DFT results

L10 NiPd by MEAM (force field) -> volume 13.1 Å³/atom
CaCdSbI (space group Pmm2) by PBE -> volume 45.0 Å³/atom
1T-TaS2 by r2SCAN+D3(BJ) -> volume 19.3 Å³/atom; vs measured: TaS2 (Fmm2): volume 35.06 Å³/atom (diffraction)
ZnInAlO4 (zinc indium aluminum oxide) (space group Imma) by PBE -> volume 11.5 Å³/atom
ordered Sn0.25Ge0.75O2 (space group C2/m) by MACE-MPA-0 (machine-learned potential) -> volume 10.4 Å³/atom
eta-AuSn4 (space group Ccce) by SevenNet-0 (machine-learned potential) -> volume 26.5 Å³/atom; vs measured: AuSn4 (Aea2): volume 24.84 Å³/atom (diffraction)
ordered Bi2Se0.5S2.5 (space group Pm) by PBE+D3(BJ) -> volume 26.0 Å³/atom
zinc-blende Si0.5Ge0.5 (space group F-43m) by LDA -> volume 20.6 Å³/atom